* MoS₈W₃ (space group #187), neutral sulfur antisite on the molybdenum site, 48-atom host supercell: CAM-B3LYP (remark: doubtful) calculated widest gap near the Fermi level 3.188 eV; vs observed: Mo0.25W0.75S2 (alloy, P63/mmc): optical gap 1.9 eV (1 layer, reflectance contrast at room temperature)
* AsIn₂Sb (space group #122), sulfur substituting for arsenic, substituted fraction x = 1/8: r2SCAN calculated gap between filled and empty levels 0.000 eV
* GaInSrZn₂ (space group #107), neutral zinc monovacancy, 25-atom host supercell: r2SCAN density of states within about 0.4 eV of the Fermi level 0.386 states/eV per atom
* GeHfPd (space group #186), tin substituting for germanium, substituted fraction x = 1/12: PBEsol density of states within about 0.4 eV of the Fermi level 0.266 states/eV per atom
* Al₄Co₅Ga (space group #123): PET-OMat-S (machine-learned potential) (remark: without LO-TO splitting) highest zone-center phonon 393 cm⁻¹
* HfSiTi (space group #129): PBEsol bulk modulus 148 GPa
* BS₄SrY (space group #11), neutral sulfur antisite on the boron site, 28-atom host supercell: PBE0 (remark: doubtful) calculated widest gap near the Fermi level 1.904 eV
* Ag₅Pd₄ (space group #139), (001) facet, d_slab = 6.0 Å: HSE06 (remark: doubtful: the k-mesh, or the interpolation on it, may be too coarse) work function 4.6 eV
* C₂Nb₄PZn (space group #187): r2SCAN+D3(BJ)-ATM density of states within about 0.4 eV of the Fermi level 0.314 states/eV per atom
* CoCr₆Ru (space group #200): r2SCAN density 8.491 g/cm³, mean distance to the nearest neighbour 2.205 Å, mean distance from Ru to its 12 nearest neighbours 2.563 Å, mean distance from Co to its 12 nearest neighbours 2.491 Å
* CoIrRu₂ (space group #187): PBEsol volume 13 Å³ per atom
* AlMo₂ (space group #164): PBEsol formation energy -0.1 eV per atom
* PdY₃Zn₂ (space group #123), (110) facet, d_slab = 9.9 Å: SG4 density of states within about 0.2 eV of the Fermi level 0.855 states/eV per atom
* Ag₂NaSe₂Tl (space group #164), (112̄0) facet, d_slab = 8.9 Å: PBEsol surface energy 0.4 J/m²
* Al₄CdP₄Se (space group #160): r2SCAN+rVV10 calculated widest gap near the Fermi level 1.805 eV, calculated gap between filled and empty levels 1.805 eV
* Cd₃HgMg₂Te₆ (space group #156), neutral cadmium monovacancy (site 1 of 3), 36-atom supercell, referenced to the pure elements: r2SCAN+D3(BJ)-ATM formation energy 2.9 eV